Simulation summary

Calculations on monoclinic GaAlSb2 (gallium aluminum antimonide) [Cm, #8] (uniaxial strain ∥ [001]: -1.6%) with LDA yield a strain energy of 1.585 meV atom⁻¹ and a longitudinal stress in uniaxial tension (+) or compression (−) of -1.082 GPa.
Calculations on a sheet of MoO3 (+0.8% biaxial strain in its plane) with PBE yield a strain energy of 0.688 meV atom⁻¹ and a mean in-plane 2D stress (positive = tensile) of 1.001 N/m.
Calculations on 3R-tungsten disulfide (uniaxial strain ∥ [0001]: +1%) with r2SCAN+D3(BJ) yield a harmonic average of the effective mass of holes over crystal directions of 0.667 m₀, a strain energy of 0.261 meV atom⁻¹ and a longitudinal stress in uniaxial tension (+) or compression (−) of 0.447 GPa. Measurements on WS2 (single layer, P63/mmc) find a hole mass of 0.39 m_e (monolayer, film, 300 K, parabolic fit of ARPES bands).
Calculations on tetragonal MnAlPb intermetallic [P4/nmm, #129] with PBEsol yield an average DOS within approximately ±0.2 eV of the Fermi level of 0.509 states/eV per atom, a spin polarisation of the electronic states near the Fermi level of 8.91 % and a highest spin moment of any atom of 2.278 μ_B.
Calculations on Mo2SSe3 [P3m1] (+1.5% biaxial strain in the (0001) plane, other dimensions held) with GW (G0W0@PBE) yield a calculated energy gap of 0.97 eV.
Calculations on NbW3S4Se4 [Pm] with PBE+D3(BJ) yield an atomic volume of 18.9 Å³ per atom.
With MACE-MPA-0 (machine-learned potential), we obtain for orthorhombic Ta2NbSi6 (tantalum niobium silicide) [C222, #21] a compression modulus of 247 GPa.
Calculations on hexagonal Pd4GeTi [P-6m2, #187] with MACE-MPA-0 (machine-learned potential) yield an atomic volume of 15.4 Å³ per atom.
With LDA, we obtain for monoclinic YGaAl2N4 (yttrium gallium aluminum nitride) [C2/m, #12] (uniaxial strain ∥ [100]: -0.5%) an average electron effective mass of 0.43 m₀.
With r2SCAN, we obtain for tetragonal Cu3Ag3Sn2 intermetallic [P4mm, #99] (biaxially strained by -3% in the (001) plane) an atomic volume of 16.6 Å³ per atom.
Calculations on FePtPd2 [Fm-3m] (at 6 GPa) with PBE yield a calculated energy gap of 0.00 eV.
Calculations on monoclinic Ga5AlP6 (gallium aluminum phosphide) [Cm, #8] with GFN1-xTB (tight binding) yield an atomic volume of 22.3 Å³ per atom.
Calculations on zinc-blende SiGe (biaxially strained by +2.4% in the (110) plane) with HSEsol yield a calculated energy gap of 0.87 eV. As measured, Si0.5Ge0.5 (alloy, amorphous) has an optical gap of 1.45 eV (film, hydrogenated a-Si,Ge:H, about 50 at.% Ge, glow discharge, Tauc plot).
Calculations on orthorhombic LiZr2NiIn intermetallic [Cmmm, #65] with LAK yield an atomic volume of 19.1 Å³ per atom.
With PBE, we obtain for tetragonal TaTiC2 (tantalum titanium carbide) [P4/mmm, #123] (+2.4% uniaxial deformation along [100], cell otherwise fixed) a calculated energy gap of 0.00 eV.
Calculations on tetragonal Ti2AgCu intermetallic [P4mm, #99] with PBE (remark: without LO-TO splitting) yield a maximum zone-center phonon frequency (no LO-TO splitting) of 291 cm⁻¹.